First-principles data

SbVBi2I2 (P-6m2), in the SbTaBi2I2 lattice
functional: PBE+D3(BJ)
mean distance to the closest neighbouring atom: 3.051 Å
mean bond length between the V site and its 6 nearest neighbours: 2.924 Å

Ta2NbMoP4 (Pmm2)
functional: r²SCAN
volume: 15.5 Å^3/atom

MgGdCu5 (Pnma)
functional: PBE+U
a-axis lattice constant: 8.247 Å
b: 5.092 Å
length of lattice vector c: 10.52 Å

YSc2AlN4 (I-4m2)
functional: PBEsol
directionally averaged hole effective mass (harmonic mean): 0.317 m_0

LuF3 (P-3m1), -2.4% [0001] uniaxial strain
functional: PBE
remark: doubtful
volume: 13.5 Å^3/atom

BaCa2PAs (P4mm)
functional: GW (G0W0 from PBE)
calculated electronic band gap: 2.34 eV

Ti3NiSi8 (Pm-3m)
functional: PET-OMat-S (machine-learned potential)
isotropic shear modulus μ (Hill approximation): 29.08 GPa
Young's modulus E in the Hill approximation: 79.76 GPa
second-order elastic constant C11: 131.6 GPa
second-order elastic constant C12: 89.25 GPa
second-order elastic constant C44: 35.98 GPa
Poisson's ratio νH in the Hill approximation: 0.371

In2GaAlSb4 (R3m)
functional: LDA
formation energy from the elements: -0.10 eV atom⁻¹

Hf2Ni2Sn (P4/mbm), +2.25% uniaxial strain along [100]
functional: PBE
electronic density of states near the Fermi level (within about 0.2 eV): 0.440 states/eV per atom
energy relative to the unstrained structure: 3.704 meV atom⁻¹
σ (uniaxial, tension positive): 3.004 GPa

alpha-WC, (0001) in-plane biaxial strain of +3%
functional: PBE
volume: 11.1 Å^3/atom
experimental value: unstrained WC (P-6m2): volume 10.32 Å³/atom (diffraction)

Ge2CO6 (C222)
functional: PBE
remark: doubtful
directionally averaged hole effective mass (harmonic mean): 3.325 m_0

tetragonal PbTiO3
functional: PBEsol
remark: doubtful
static relative permittivity: 77.6
experimental value: static permittivity 200 (perovskite, approximate value)

zinc-blende InN, +3% [110] uniaxial strain
functional: GFN1-xTB (tight binding)
energy relative to the unstrained structure: 3.873 meV atom⁻¹
σ (uniaxial, tension positive): 2.574 GPa

tetragonal HfO2
functional: WC
volume: 10.9 Å^3/atom
experimental value: HfO2 (P21/c): volume 11.53 Å³/atom (diffraction)

As, nanosheet
functional: PBE+D3
electron affinity χ: 3.55 eV

TaNbCN (Cm), at 4.5 gigapascals
functional: PBE
longest Nb–X distance (X = first-shell neighbor): 2.259 Å
volumetric change: -1.448 %